{"compound": "PtN2", "space_group": "Pa-3", "system": "-1.6% biaxial strain in the (001) plane", "method": "DFT-r2SCAN", "volume per atom [A^3/atom]": 9.1}
{"compound": "rhombohedral Cl6GaRu", "space_group": "R-3", "system": "-3% (0001) biaxial strain", "method": "CHGNet 0.3.0 (machine-learned potential)", "volume per atom [A^3/atom]": 21.2}
{"compound": "PdSn3Bi3", "space_group": "I4mm", "method": "DFT-HSE06", "volume per atom [A^3/atom]": 26.9}
{"compound": "tetragonal Se3Sn4Ta4Te", "space_group": "I4mm", "method": "r2SCAN+D3(BJ)", "volume per atom [A^3/atom]": 23.0}
{"compound": "orthorhombic FeRh2Sr2", "space_group": "Immm", "method": "DFT-PBEsol", "remark": "not the ground state", "volume per atom [A^3/atom]": 21.4}
{"compound": "rhombohedral CuRu3Y2", "space_group": "R-3m", "system": "+2.4% (0001) biaxial strain", "method": "DFT-PBEsol", "volume per atom [A^3/atom]": 17.3}
{"compound": "orthorhombic PtRu7", "space_group": "Fmm2", "method": "GFN1-xTB (tight binding)", "volume per atom [A^3/atom]": 14.5}
{"compound": "hexagonal CoNi3", "space_group": "P63/mmc", "system": "-2.4% (0001) biaxial strain", "method": "PET-OMat-S (machine-learned potential)", "volume per atom [A^3/atom]": 10.4}
{"compound": "trigonal Bi10La6NbTi", "space_group": "P-31m", "method": "DFT-PBEsol", "volume per atom [A^3/atom]": 28.6}
{"compound": "cubic AsCa2O6Sc", "space_group": "Fm-3m", "method": "DFT-r2SCAN", "volume per atom [A^3/atom]": 11.4}
{"compound": "orthorhombic AlNi6Ti5", "space_group": "Immm", "method": "DFT-r2SCAN", "volume per atom [A^3/atom]": 13.1}
{"compound": "rhombohedral As2GdY", "space_group": "R-3m", "method": "PET-OMat-S (machine-learned potential)", "volume per atom [A^3/atom]": 25.2}
{"compound": "PrPtPdGa", "space_group": "P63mc", "method": "PET-OMat-S (machine-learned potential)", "volume per atom [A^3/atom]": 20.6}
{"compound": "MnCo2Ga3", "space_group": "P4/mmm", "method": "DFT (LDA)", "volume per atom [A^3/atom]": 11.6}
{"compound": "tetragonal S4Zr5", "space_group": "I4/m", "method": "PET-OMat-S (machine-learned potential)", "volume per atom [A^3/atom]": 20.4}
{"compound": "rhombohedral As3B7NP3", "space_group": "R3m", "method": "SevenNet-0 (machine-learned potential)", "volume per atom [A^3/atom]": 11.8}
{"compound": "triclinic Al8Fe9In4", "space_group": "P1", "system": "+0.75% (100) biaxial strain", "method": "SevenNet-l3i5 (machine-learned potential)", "volume per atom [A^3/atom]": 15.1}
{"compound": "ZrMoSi", "space_group": "Pnma", "system": "-0.75% biaxial strain in the (001) plane", "method": "DFT-PBEsol", "volume per atom [A^3/atom]": 16.4}
{"compound": "cubic He", "space_group": "Im-3m", "method": "HSE06+D3", "remark": "doubtful: two programs disagree under rVV10", "volume per atom [A^3/atom]": 12.9}
{"compound": "tetragonal CoPbRh2", "space_group": "I4/mmm", "method": "DFT-PBEsol", "volume per atom [A^3/atom]": 14.9}
{"compound": "monoclinic O8ScTa2Ti", "space_group": "P2", "method": "SevenNet-l3i5 (machine-learned potential)", "volume per atom [A^3/atom]": 11.7}
{"compound": "tetragonal CdGaGeInN4", "space_group": "I-4", "system": "uniaxial strain ∥ [100]: -3%", "method": "DFT-r2SCAN", "volume per atom [A^3/atom]": 13.2}
{"compound": "hexagonal PoZr", "space_group": "P63/mmc", "system": "uniaxial strain ∥ [1-100]: +1.5%", "experiment": "unstrained PoZr (P63/mmc): volume = 24.30 Å³/atom (diffraction)", "method": "MS1", "volume per atom [A^3/atom]": 25.6}
{"compound": "CuCoGe", "space_group": "P-62m", "method": "DFT-PBEsol", "volume per atom [A^3/atom]": 12.2}
{"compound": "monoclinic AgH4C2N3Te2", "space_group": "P21/c", "method": "rVV10", "volume per atom [A^3/atom]": 15.9}
{"compound": "triclinic Ag2HgS2Se2Sn", "space_group": "P1", "system": "P1 atomic arrangement with 67% mixed pairs", "method": "DFT-PBEsol", "volume per atom [A^3/atom]": 25.6}
{"compound": "hexagonal Bi2ZnZr6", "space_group": "P-62m", "method": "DFT-r2SCAN", "volume per atom [A^3/atom]": 22.7}
{"compound": "monoclinic MoO8V2", "space_group": "C2/m", "experiment": "MoO8V2 (Cmm2): volume = 13.18 Å³/atom (diffraction)", "method": "PET-OMAD-S (machine-learned potential)", "volume per atom [A^3/atom]": 12.4}
{"compound": "monoclinic MoSb3W", "space_group": "Cm", "system": "at a pressure of 2 GPa", "method": "DFT-PBEsol", "volume per atom [A^3/atom]": 20.4}
{"compound": "Y3ZnGa2", "space_group": "I4/mmm", "method": "SevenNet-0 (machine-learned potential)", "volume per atom [A^3/atom]": 23.1}
{"compound": "LaZn3Al", "space_group": "I4mm", "system": "-1.6% uniaxial strain along [110]", "method": "WC", "volume per atom [A^3/atom]": 18.9}
{"compound": "trigonal AgCo8Ni", "space_group": "P3m1", "system": "+1% (11-20) biaxial strain", "method": "SevenNet-0 (machine-learned potential)", "volume per atom [A^3/atom]": 11.9}